Calculated properties

According to r2SCAN, chalcopyrite CuAlS2 (I-42d) has a ρ_calc of 3.50 g/cm^3 and an atomization energy per atom of 4.32 eV per atom. When CuAlS2 (I-42d) is measured, the density is 3.45 g/cm³.

At the r2SCAN level, Tb3Co2Ge3 (Cmcm) (remark: 4f moments left out) shows a net magnetic moment μ of 0.0 μ_B/atom.

According to HSEsol, triclinic Bi8Ge6O23(O2) (No. 1) has a net magnetic moment μ of 0.0 μ_B/atom.

According to r2SCAN, Tl6Mo2O9 (Fm-3m) has a ρ_calc of 6.98 g/cm^3, an energy above the convex hull of competing phases of 85 meV atom⁻¹ and an atomization energy per atom of 4.31 eV per atom.

According to G0W0@r2SCAN, rhombohedral Sm(HCO2)3 (No. 160) (remark: 4f levels left out) has a theoretical G0W0 band gap of 7.69 eV.

At the r2SCAN+U ΔSCF, scaled to measurement level, rhombohedral Gd3YO6 (No. 148) shows an estimated energy of the first Ce³⁺ 4f–5d absorption band of 3.16 eV.

According to r2SCAN, the (101) surface of tetragonal CaLa2Co2ThO8 (No. 123) has an E_surf of 1.0 J m⁻².

At the r2SCAN level, orthorhombic Ga4As2O9 (No. 66) shows a bulk modulus K of 132 GPa.

At the RPBE level, the (0001) surface of Cd2Al2C (R-3m) (slab: large) shows an O adsorption energy (RPBE) of 0.95 eV.

According to SCAN, trigonal Cr3SnC6SbTe2 (No. 156) has a net magnetic moment μ of 0.0 μ_B/atom.

At the r2SCAN level, the (010) surface of orthorhombic WRePt2 (No. 25) shows an E_surf of 2.5 J m⁻².

According to r2SCAN, cubic Na3SF (No. 221) has a ρ_calc of 2.37 g/cm^3, an energy above the convex hull of competing phases of 48 meV atom⁻¹ and an atomization energy per atom of 3.31 eV per atom.

At the r2SCAN+rVV10 level, Y2Mn3Te3O18 (R32) shows a ρ_calc of 5.26 g/cm^3, an energy above the convex hull of competing phases of 17 meV atom⁻¹ and an atomization energy per atom of 5.00 eV per atom.

According to r2SCAN, orthorhombic Mn2Co2NiGeSb (No. 31) has an atomic volume of 14 Å³/atom.

According to r2SCAN, monoclinic Cu2CdSi3Se8 (No. 5) has an atomic volume of 24 Å³/atom.

According to the study of adsorption in HSE06+D4 (starting from r2SCAN's structures), the (11-1) surface of monoclinic Ni4B3 (No. 15) has an energy of adsorption of oxygen from D4-corrected HSE06 of -0.46 eV, an energy of adsorption of nitrogen from D4-corrected HSE06 of -0.87 eV and a difference in adsorption energies ΔE_ads(N) − ΔE_ads(O) from D4-corrected HSE06 of -0.40 eV.

According to r2SCAN+rVV10, Al3SbTe6 (P-31c) has a net magnetic moment μ of 0.0 μ_B/atom.

According to r2SCAN, an interstitial hydrogen atom in trigonal InHf3S6 (No. 162) has a binding energy of an extra hydrogen atom to the host lattice of -0.41 eV, a relaxation volume of one H interstitial of 38.0 Å^3 and a ΔM_tot of the cell on adding one H atom of 0.00 μ_B.

According to r2SCAN, trigonal TaW2 (No. 164) has an atomic volume of 16 Å³/atom.

According to r2SCAN, orthorhombic P4O6 (No. 63) has an atomic volume of 18 Å³/atom. In the lab, P4O6 (P21/m) shows a volume of 16.60 Å³/atom (diffraction).

At the HSE06 level, BiOsSe (P21/c) shows a theoretical Eg^dir of 1.44 eV and a theoretical energy gap including spin-orbit interaction of 1.05 eV.

According to r2SCAN, orthorhombic CaGe (No. 62) has a surface energy for the energetically favored orientation and termination of 0.71 J m⁻².

According to r2SCAN, monoclinic Cr4V16AsTe15 (No. 6) has a maximum magnetic moment on an individual atom of 2.98 μ_B, a μ0M of 0.01 T and an abs(P(EF)) of 16 %.

At the r2SCAN+rVV10 level, LiMg2AlTe4 (Pmn21) shows a modulus of rigidity of 13 GPa and a Young's modulus E of 35 GPa.